Calculated properties

According to r2SCANh, kyawthuite (BiSbO4) (C2/c) has a computed smallest valence-to-conduction band separation at the same k-point of 4.36 eV, a bandgap calculated with spin–orbit coupling (SOC) of 4.09 eV, a crystal density of 8.39 g/cm³ and a decomposition energy (negative if stable) of -78 meV/atom.
At the PBE0 level, B2 cesium chloride shows a computed smallest valence-to-conduction band separation at the same k-point of 7.15 eV, a bandgap calculated with spin–orbit coupling (SOC) of 7.08 eV, a crystal density of 3.86 g/cm³ and a decomposition energy (negative if stable) of 38 meV/atom. In the lab, it shows a band gap of 8.3 eV, a band gap of 8.3 eV (CsCl type, mostly low-temperature values) and a density of 3.97 g/cm³ (288 to 298 K).
At the PBE0 level, orthorhombic perovskite strontium zirconate (Pnma) shows a computed smallest valence-to-conduction band separation at the same k-point of 6.12 eV, a bandgap calculated with spin–orbit coupling (SOC) of 6.09 eV, a crystal density of 5.46 g/cm³ and a decomposition energy (negative if stable) of -36 meV/atom. As measured, SrZrO3 (Pnma) has a density of 5.48 g/cm³.
At the HSE06 hybrid DFT level, Ba5Sb4 (Cmce) shows a computed smallest valence-to-conduction band separation at the same k-point of 1.12 eV.
According to HSE06 hybrid DFT, Bi2OSe2 (P4/nmm) has a computed smallest valence-to-conduction band separation at the same k-point of 1.11 eV.
According to HSE06 hybrid DFT, Cs2SiAs2 (Ibam) has a computed smallest valence-to-conduction band separation at the same k-point of 2.11 eV.
According to HSE06 hybrid DFT, orthorhombic silver chromate has a computed smallest valence-to-conduction band separation at the same k-point of 2.49 eV and a bandgap calculated with spin–orbit coupling (SOC) of 2.36 eV. Experimentally, it has an optical gap of 1.8 eV (at room temperature, by optical absorption, on a single crystal).
According to HSE06 hybrid DFT, Ga2SiTe (I-42d) has a computed smallest valence-to-conduction band separation at the same k-point of 1.57 eV.
According to r2SCAN meta-GGA, cesium auride oxide (Cs3AuO) (P63/mmc) has a computed smallest valence-to-conduction band separation at the same k-point of 1.72 eV.
At the HSE06 hybrid DFT level, CdGaAlS4 (I-4) shows a computed smallest valence-to-conduction band separation at the same k-point of 3.54 eV, a bandgap calculated with spin–orbit coupling (SOC) of 3.52 eV, a crystal density of 3.48 g/cm³ and a decomposition energy (negative if stable) of 0 meV/atom.
According to HSE06 hybrid DFT, AgScSe2 (P3m1) has a computed smallest valence-to-conduction band separation at the same k-point of 2.45 eV.
At the HSE06 hybrid DFT level, HgBe2Te3 (Cc) shows a computed smallest valence-to-conduction band separation at the same k-point of 2.29 eV, a crystal density of 6.42 g/cm³ and a decomposition energy (negative if stable) of 35 meV/atom.
According to r2SCANh, ZrGeO4 (I41/a) has a computed smallest valence-to-conduction band separation at the same k-point of 5.73 eV, a bandgap calculated with spin–orbit coupling (SOC) of 5.59 eV, a crystal density of 6.07 g/cm³ and a decomposition energy (negative if stable) of -17 meV/atom.
According to HSE06 hybrid DFT, chalcopyrite ZnSiSb2 has a computed smallest valence-to-conduction band separation at the same k-point of 1.40 eV.
According to HSE06+D3, HgBeS2 (I-42d) has a computed smallest valence-to-conduction band separation at the same k-point of 2.65 eV, a crystal density of 6.19 g/cm³ and a decomposition energy (negative if stable) of 27 meV/atom.
At the HSE06 hybrid DFT level, ZnZrNb2O8 (C2/c) shows a computed smallest valence-to-conduction band separation at the same k-point of 5.27 eV, a bandgap calculated with spin–orbit coupling (SOC) of 5.23 eV, a crystal density of 5.64 g/cm³ and a decomposition energy (negative if stable) of 5 meV/atom.